First-principles data

ScAs, thin film exposing the (001) face, thickness ~14 Å, Y replacing the outermost Sc atoms by LDA => workfunction 4.19 eV
Mg2Cd5STe6 in No. 8, neutral Mg on the Cd site (site 1 of 5), cell size N_atoms = 28 by GGA-PBEsol => calculated largest energy gap near the Fermi level 0.969 eV, calculated E_gap (HOMO-LUMO) 0.969 eV
In4Ga2As5Sb in No. 1, neutral In vacancy (site 1 of 4), cell size N_atoms = 24 by r²SCAN => average outward relaxation of the first-neighbor shell around the defect -0.180 angstrom, maximum host-atom displacement Δr_max 0.293 angstrom
Cu2FeAlO4 in No. 164 by PET-OMat-S (machine-learned potential) => cell volume per atom 10.4 Å3/atom
Pb8S3SeTe4 in R-3m, Cd substituting for Pb (next to 2 S, 1 Se and 3 Te), 1 in 16 by r²SCAN => a 8.856 angstrom, unit-cell parameter c 21.62 angstrom, average bond length at the dopant site (6 nearest neighbors) 2.991 angstrom, relative change in mean atomic volume -0.932 %
ordered NbCu2Al0.25Ga0.75 in No. 139 by r²SCAN => crystal density 8.345 g/cm³, average distance from each atom to its closest neighbor 2.593 angstrom, a 5.653 angstrom, unit-cell parameter c 13.90 angstrom, mean Al–neighbor distance (12 nearest neighbors) 2.633 angstrom, mean Ga–neighbor distance (12 nearest neighbors) 2.633 angstrom
Ti8PdSi2Sb4 in No. 5 by r2SCAN+D3(BJ)-ATM => density of states N(E) averaged over approximately EF ± 0.4 eV 0.824 states/eV per atom
ZrSe2 in No. 166, free-standing 2D crystal, 4 ML by HSE06+D3 => calculated minimum vertical band gap 1.863 eV; vs measured: bulk ZrSe2 (P-3m1): smallest direct gap 1.61 eV
LaCr6S8 in No. 148, P replacing S (3-fold site), substitution level 1/16 by r²SCAN => substitution energy E_sub 1.79 eV
ZnSe in Pmmn, (100) surface, 8.0 Å film by GGA-PBEsol => calculated band gap 1.91 eV; vs measured: bulk ZnSe (cubic (Td)): band gap 2.82 eV (single crystal, direct)
BaLa2O2 in No. 139, (101) surface plane, 8.1 Å thick layer by vdW-DF3-opt1 => workfunction 2.47 eV
Hf5CuZn4 in No. 123 by r²SCAN => a 3.266 angstrom, unit-cell parameter c 16.37 angstrom, crystal density 11.58 g/cm³, average distance from each atom to its closest neighbor 2.826 angstrom, minimum distance between any two atoms 2.799 angstrom
1T-TiTe2 by r2SCAN+rVV10 => density of states N(E) averaged over approximately EF ± 0.4 eV 0.475 states/eV per atom
SrAuAg2 in No. 160 by LDA => density of states N(E) averaged over approximately EF ± 0.2 eV 0.333 states/eV per atom, mean magnitude of the group velocity on the Fermi surface 8.032 10⁵ m/s, G_Hill 27.21 GPa, VRH Young's modulus 71.31 GPa, C11 136.4 GPa, C12 63.14 GPa
Al2TeSe4 in No. 87, neutral Al vacancy, cell size N_atoms = 28 by r2SCAN-L (remark: doubtful: the moment doesn't fit the electron count, so bands are partly filled on this k-mesh) => calculated largest energy gap near the Fermi level 0.956 eV, calculated E_gap (HOMO-LUMO) 0.000 eV
Ta8Nb5 in No. 2, (100) surface plane, 5.2 Å thick layer by GGA-PBEsol => workfunction 4.07 eV
Sc2Co6B in No. 225, neutral Co on the B site, cell size N_atoms = 36 by r2SCAN+rVV10 => density of states N(E) averaged over approximately EF ± 0.4 eV 0.618 states/eV per atom, electron spin polarization in an energy window around EF -74.96 %, net spin magnetization integrated over the cell 22.79 μB, largest single-site spin moment (m_max) 1.945 μB
CaAuP in No. 194, Sn replacing P, substitution level 1/8 by GGA-PBEsol (remark: doubtful) => substitution energy E_sub 1.09 eV
ordered Ta0.5Nb2.5W in No. 139, (100) surface plane, 11.4 Å thick layer by PET-MAD-S 1.6 (machine-learned potential) => surface energy per unit area 2.51 J m-2
ordered Hf0.5Zr0.5WC2 in No. 12, neutral Hf vacancy, cell size N_atoms = 32 by HSE => density of states N(E) averaged over approximately EF ± 0.4 eV 0.136 states/eV per atom
SrPdSi3 in No. 107, (100) surface plane, 4.3 Å thick layer by HSE (remark: doubtful) => workfunction 3.84 eV
Y3Co2 in No. 164, (10-10) surface plane, 11.9 Å thick layer by GGA-PBEsol => density of states N(E) averaged over approximately EF ± 0.2 eV 0.807 states/eV per atom
Sc2Zr2Ag in No. 139 by GGA-PBEsol (remark: without LO-TO splitting) => ω_max(Γ) 186 cm^-1
HfSnO4 in No. 65 by HSE => bulk modulus B0 218 GPa